First-principles data

compound & space group & system & measured & functional & remark & calculated band gap [eV] \\
\hline
SnZrS4 & P-4m2, #115 & at 2 GPa & - & GGA-PBEsol & - & 0.00 \\
Cd4SSe3 & Cm, #8 & - & - & PBE0@PBE & - & 2.22 \\
SiSe2 & Ibam, #72 & - & SiSe2 (phase not stated): band gap 2.4 eV & PBE+D3(BJ) & - & 1.47 \\
Mn5B2Si & I4/mcm, #140 & - & band gap 0 eV (metallic, no gap) & WC & - & 0.00 \\
TiSiC2 & P3m1, #156 & -2% uniaxial strain along [0001] & - & GW (G0W0@PBE) & doubtful: the step to a band edge, which was taken from another method's bands, may not hold here & 1.76 \\
zinc-blende CdS & - & - & band gap 2.42 eV (sphalerite, 298 K) & GW (G0W0@PBE) & - & 1.89 \\
BiSbO2Te2 & Cmmm, #65 & at 1.5 GPa & - & r2SCAN meta-GGA & - & 0.00 \\
GeBi2Ga2Te7 & P-3m1, #164 & on the lattice of GeBi2Sb2Te7 & - & r2SCAN meta-GGA & - & 0.00 \\
BaPCl & Cc & -1% biaxial strain in the (001) plane & - & HSE06@PBE & - & 1.66 \\
wurtzite MgTe & - & +2.4% biaxial strain in the (11-20) plane, other dimensions held & unstrained MgTe (β, wurtzite, P63mc): band gap 3.49 eV (direct) & HSE06@PBE & - & 2.84 \\
TaNb2P3 & P3m1 & - & - & GGA-PBEsol & - & 0.00 \\
NaK2AsCl6 & Fm-3m, #225 & at 2 GPa & - & r2SCAN meta-GGA & - & 3.40 \\
Ga3PAs2 & P3m1, #156 & - & - & GW (G0W0@PBE) & - & 1.64 \\
Al5P2As3 & R3m, #160 & - & - & GGA-PBEsol & - & 1.24 \\
AlGa2TlP4 & Cm, #8 & at 1.5 GPa & - & GGA-PBE & - & 1.16 \\
As2Se3 & R-3m, #166 & - & As2Se3 (amorphous): optical gap 1.76 eV (Tauc plot) & DFT-LDA & doubtful: the gap is so narrow that the bands may be crossed or inverted & 0.07 \\
RuZrLaKO6 & F-43m, #216 & - & - & GGA-PBEsol & - & 0.00 \\
spinel Cr2ZnO4 & - & +2.4% biaxial strain in the (001) plane, other dimensions held & - & r2SCANh & not the ground state & 3.64 \\
HfTaNb2N4 & P3m1 & - & - & DFT-LDA & - & 0.00 \\
Sn2V & Fddd, #70 & +0.8% uniaxial strain along [010] & - & GGA-PBEsol & - & 0.00 \\
Ge5C7 & P3m1, #156 & - & - & rVV10 & - & 0.00 \\
beta-TaNO & P21/c, #14 & - & band gap 2.4 eV & TPSS & - & 1.97 \\
TiSrO3 & Amm2, #38 & at 1.5 GPa & TiSrO3 (perovskite, Pm-3m) at ambient pressure: band gap 3.25 eV (indirect) & GGA-PBEsol & - & 1.84 \\
In4Cl3Br & P4/mmm, #123 & on the lattice of Ag4Cl3Br & - & GGA-PBE & - & 0.00 \\
Cd5S4Se & I-4m2, #119 & - & - & HSE06 hybrid DFT & - & 2.00 \\
PbZrO3 & P4mm & - & - & LDA (VWN) & - & 2.12 \\
Ba2ZrTiO6 & P4/mmm & +3% biaxial strain in the (100) plane & unstrained Ba2ZrTiO6 (alloy, Pm-3m): band gap 3.3 eV (diffuse reflectance) & revTPSS & - & 2.04 \\
TaWN2 & Pmm2 & - & - & RPBE & - & 0.00 \\
Hf3ZrO8 & P2/m, #10 & - & - & HSE06 hybrid DFT & - & 5.53 \\
AlCuBe4 & F-43m, #216 & -4.5% biaxial strain in the (110) plane, other dimensions held & - & vdW-DF2 & - & 0.00 \\
tetragonal rutile VO2 & - & -1.2% biaxial strain in the (001) plane & unstrained VO2 (monoclinic M1, P21/c): band gap 0.7 eV (approximate, insulating phase below 68 C) & revTPSS & - & 0.00 \\
WTe2 & - & free-standing 2D crystal, +4% uniaxial strain in its plane, at right angles to a shortest lattice vector, other dimensions held & - & GGA-PBEsol & - & 0.00 \\